Calculated properties

## La<sub>2</sub>Ni<sub>2</sub>Au [Cmmm, No. 65], Ba<sub>La</sub>, doped with 25% barium
r2SCAN+rVV10 results
density of states within about 0.4 eV of the Fermi level: 0.725 states/eV per atom

## Ga2SSe2 [Cm], (010) surface, 9.4 Å film
HSE12s results
calculated smallest direct gap: 2.882 eV

## YSc<sub>4</sub>AlN<sub>6</sub> (1 0 0) surface [C2/m, No. 12], 14.2 Å thick
DFT (LDA) results
remark: doubtful: it includes the strain energy of another functional's geometry
surface energy: 3.01 J/m2

## SrMnSb<sub>2</sub> [P4/nmm, No. 129]
hybrid DFT (HSE06) results
remark: not the ground state
density of states within about 0.2 eV of the Fermi level: 0.303 states/eV per atom
spin polarisation near the Fermi level: -6.07 %
largest spin moment on one atom: 4.394 μB
experiment: SrMnSb2 (orthorhombic Pnma): ordered moment 3.8 μB (for Mn, neutron diffraction)

## CoGa<sub>2</sub> (0 1 0) surface [Fddd, No. 70], 6.5 Å thick
hybrid DFT (HSE06) results
calculated band gap: 0.00 eV

## KTlSe2 [I4/mcm]
DFT-PBEsol results
energy of formation: -0.64 eV/atom

## KCuH<sub>2</sub> [I-42d, No. 122]
DFT (LDA) results
bulk modulus: 48 GPa

## Mg<sub>2</sub>HgZnSe<sub>4</sub> (1 0 0) surface [I-42m, No. 121], 8.9 Å thick
DFT-PBEsol results
surface energy: 0.80 J/m2

## Sc<sub>3</sub>Zn<sub>2</sub>In (1 0 1) surface [P4/mmm, No. 123], 9.5 Å thick
HSEsol results
work function: 3.70 eV

## MnPdP (1 0 0) surface [P4/nmm, No. 129], 9.1 Å thick
DFT (LDA) results
density of states within about 0.2 eV of the Fermi level: 0.727 states/eV per atom
spin polarisation near the Fermi level: -5.45 %
largest spin moment on one atom: 3.160 μB

## selenium (1 1 1) surface [Pm-3m, No. 221], 12.9 Å thick
DFT-PBEsol results
work function: 5.08 eV
experiment: Se (gray, P3121): work function 5.9 eV (listed as electronic, not thermal, work function)

## Mg2Sc3Ni2 [Cmmm], (110) surface, 10.8 Å film
DFT-PBEsol results
mean distance to the nearest neighbour: 2.619 Å
distance between the film's outermost nuclei: 10.18 Å
shortest distance between two atoms: 2.355 Å

## Cs4Te3Se3 [P1]
PET-OMAD-S+D3(BJ) (machine-learned potential) results
energy of formation: -0.86 eV/atom

## ZrTaN3 [Pnma], (100) surface, 11.4 Å film
hybrid DFT (HSE06) results
surface energy: 1.15 J/m2

## Pd<sub>2</sub>Ni<sub>3</sub> (10-11) surface [R-3m, No. 166], 4.5 Å thick
DFT-PBEsol results
net moment: 0.55 μB/atom

## LaPdNiGe<sub>2</sub> (1 0 0) surface [P4/nmm, No. 129], 6.3 Å thick
optB88-vdW results
calculated band gap: 0.00 eV

## CuGeSiP3, (010) film, about 8 Å thick (on the ordered crystal's own axes)
DFT (r2SCAN) results
ionization energy: 5.29 eV

## BiAsS3 [Pnma], (010) surface, 5.7 Å film
hybrid DFT (HSE06) results
remark: doubtful: it includes the strain energy of another functional's geometry
surface energy: 0.22 J/m2

## Mn3AgN [P-4m2]
BEEF-vdW results
density of states within about 0.4 eV of the Fermi level: 0.833 states/eV per atom
largest spin moment on one atom: 3.414 μB
experiment: Mn3AgN (Pm-3m): ordered moment 3.1 μB (powder, for Mn, 4.2 K, neutron diffraction)

## BaPdMnGa [Cm, No. 8]
hybrid DFT (HSE06) results
net moment: 1.02 μB/atom

## ordered Hf<sub>0.4</sub>Zr<sub>0.6</sub>C [C2/m, No. 12], N<sub>C</sub> (next to 4 Hf and 2 Zr), 1 out of 15
DFT (r2SCAN) results
density of states within about 0.4 eV of the Fermi level: 0.133 states/eV per atom

## ScCo2NiC [P4/mmm], neutral Co-on-Ni antisite, 30-atom cell, from the pure elements
DFT (r2SCAN) results
defect formation energy: 0.17 eV

## Co<sub>5</sub>Pd<sub>2</sub> (1 0 0) surface [C2/m, No. 12], 8.4 Å thick
hybrid DFT (HSE06) results
work function: 4.28 eV

## CuS<sub>2</sub>C<sub>2</sub>O<sub>6</sub>F<sub>6</sub> [P-1, No. 2]
r2SCAN+D4 results
net moment: 0.06 μB/atom

## LiCu2TaS4 [P-42m]
WC results
mean electron mass: 1.08 m_e

## V<sub>2</sub>Al<sub>2</sub>B [Amm2, No. 38]
DFT-PBEsol results
volume: 13.2 Å³/atom

## KBa<sub>2</sub>TlI<sub>6</sub> [R3, No. 146], Cs<sub>Ba</sub> (site 1 of 2), 1 out of 8
DFT (r2SCAN) results
substitution energy: 3.20 eV

## MgMnAu2 [Fm-3m], (110) surface, 9.0 Å film
DFT (r2SCAN) results
surface energy: 1.03 J/m2

## lanthanum aluminum oxide [C2/c, No. 15]
DFT (r2SCAN) results
calculated band gap: 5.24 eV
experiment: LaAlO3 (amorphous): band gap 5.6 eV

## PuOF [P4/nmm]
DFT (r2SCAN) results
remark: doubtful
density of states within about 0.4 eV of the Fermi level: 1.032 states/eV per atom
spin polarisation near the Fermi level: 100 %

## CoPtCu4Al [Pm]
hybrid DFT (HSE06) results
remark: doubtful: the cell isn't fully relaxed
volume: 13.1 Å³/atom

## Pb<sub>4</sub>SnSSe<sub>4</sub> (1 0 0) surface [I4/m, No. 87], 14.3 Å thick
hybrid DFT (HSE06) results
calculated smallest direct gap: 0.831 eV